{"compound": "ordered GaP₀.₅As₀.₅", "space_group": "No. 156", "system": "-2% biaxial strain parallel to (101̄0)", "method": "GW (G0W0 from PBE)", "calculated band gap [eV]": 1.38, "lab value": "unstrained GaP0.5As0.5 (alloy, F-43m): band gap = 2.0 eV (300 K)"}
{"compound": "In₂GeSiO₇", "space_group": "No. 8", "system": "-2% biaxial strain parallel to (010)", "method": "RPBE+D3", "calculated band gap [eV]": 2.78}
{"compound": "Pt₃TiS₆Se₂", "space_group": "No. 156", "system": "+2.4% (0001) biaxial strain, out-of-plane dimension fixed", "method": "PBE+D3(BJ)", "calculated band gap [eV]": 0.00}
{"compound": "Li₃AgH₈N₄", "space_group": "No. 82", "system": "at the lattice parameters of NaLi₃H₈N₄", "method": "HSE06@PBE", "calculated band gap [eV]": 3.11}
{"compound": "sodium silver selenide NaAgSe", "space_group": "No. 129", "method": "DFT (PBEsol)", "calculated band gap [eV]": 0.00}
{"compound": "yttrium scandium indium nitride YSc₂InN₄", "space_group": "No. 160", "method": "PBE+D2", "calculated band gap [eV]": 0.80}
{"compound": "zirconium platinum selenide ZrPt₃Se₈", "space_group": "No. 10", "system": "+1.6% (001) biaxial strain, out-of-plane dimension fixed", "method": "DFT-LDA", "calculated band gap [eV]": 0.00}
{"compound": "In3BN4", "space_group": "P3m1", "method": "DFT (PBE)", "calculated band gap [eV]": 0.00}
{"compound": "PbSi₄C₅", "space_group": "No. 156", "method": "HSE06@PBE", "calculated band gap [eV]": 0.86}
{"compound": "ordered In₀.₅Ga₀.₅S", "space_group": "No. 164", "system": "at the lattice parameters of InGaSe₂", "method": "DFT-LDA", "calculated band gap [eV]": 0.40}
{"compound": "magnesium oxide MgO", "method": "PBE+D3(BJ)", "calculated band gap [eV]": 4.81, "lab value": "band gap = 7.7 eV (direct, optical)"}
{"compound": "lead tin sulfide PbSnS₂", "space_group": "No. 156", "method": "r2SCAN meta-GGA", "calculated band gap [eV]": 0.93, "lab value": "PbSnS2 (Pnma): optical gap = 1.05 eV"}